r2SCAN predicts that the (102) surface of MgHf2N3 (Pnma) has a surface energy of 1.66 J/m². HSE06 predicts that chalcopyrite CuGaS2 has a net spin moment of 0.00 μB/atom. r2SCAN gives Co3 Ga9 Sm2 (Cmcm) a volumetric mass density of 8.33 g cm⁻³, an E_compound − E_competing phases of 8 meV per atom and a density of states at the Fermi energy of 0.38 per eV per atom. HSE06 gives Mg1 O5 Sn2 (C2/c) a computed electronic band gap of 3.82 eV. r2SCAN+U gives Mn1 O5 V2 (Cmcm) a maximum local moment m_max of 3.94 Bohr magnetons, a saturation magnetisation μ_0M_s of 0.00 T and an E(lowest non-FM order) − E(FM) of -12.4 meV per magnetic atom. r2SCAN+rVV10 with independent particles and HSE06's gap, at long wavelengths gives Ag3AsS4 (Pmn21) (gap: HSE06, wavelength: 589, thickness: 500) a zero-frequency IPA refractive index n(0) of 2.67 and a static birefringence Δn (IPA) of 0.042. r2SCAN predicts that As3 Ba1 Cu5 (Cmcm) has a K0 of 91 GPa. PBEsol+DMFT at 600 K with a fixed double counting gives C3 Nb1 Ti2 (P-3m1) (double counting: fixed, bands: pbesol, kelvin: 600) a magnetic-ion character at the poorer band edge in DMFT, set to 0 if gapless or if a wide band determines the gap of 0.00 %. r2SCAN gives Sr3Ru2O7 (I4/mmm) an atomic volume of 13.1 A^3/atom. Experiment gives Sr3Ru2O7 (I4/mmm) a volume of 12.96 Å³/atom (diffraction). r2SCAN predicts that Bi4 O11 Ta2 (P-1) has a net spin moment of 0.00 μB/atom. r2SCAN predicts that Cs1 Cu1 Se4 Y2 (Cmcm) has a net spin moment of 0.00 μB/atom. r2SCAN+rVV10 predicts that Ag1 Rb2 S4 V1 (Fddd) has a net spin moment of 0.00 μB/atom. r2SCAN predicts that Ge1 Mg2 P4 Sn1 (I-4) has a formation energy per atom of -0.40 eV per atom. r2SCAN predicts that Bi5 La3 Mn1 (P63/mcm) has a computed electronic band gap of 0.00 eV. r2SCAN gives the (210) surface plane of Pt1 Si1 Ti1 (Pnma) a surface energy of 1.89 J/m². r2SCAN predicts that the (100) surface of TaVO5 (Pnma) has an ionisation energy of 8.55 eV. r2SCAN gives Al2 Si2 Y1 (P-3m1) a volumetric mass density of 3.30 g cm⁻³, an E_compound − E_competing phases of -12 meV per atom, a cohesive energy of the solid of 4.54 eV per atom and a density of states at the Fermi energy of 0.31 per eV per atom. r2SCAN predicts that Ca2 Fe1 H6 (Fm-3m) has a reaction energy for H2 evolution of 1.42 eV per molecule and a mass of H2 liberated in step 1 per unit mass of starting material of 1.42 %. r2SCAN+U+rVV10 gives Mo1 O2 Sc1 (C2/c) a K0 of 145 GPa. r2SCAN gives the (110) surface plane of Ta1 Tc1 (Pm-3m) a surface energy of 3.23 J/m². r2SCAN gives Bi1 Fe1 O1 (C2/m) a net spin moment of 0.00 μB/atom. r2SCAN+rVV10 gives As1 Pr4 S3 (Pm-3m) a modulus of rigidity of 47 GPa and a modulus of elasticity in tension of 119 GPa. QSGW gives AgInTe2 (I-42d) a computed electronic band gap of 1.33 eV. Measurements on it find a band gap of 1.04 eV. PBEsol gives the (231) surface plane of Ir4 Mn1 (I4/m) a work function φ of 5.04 eV.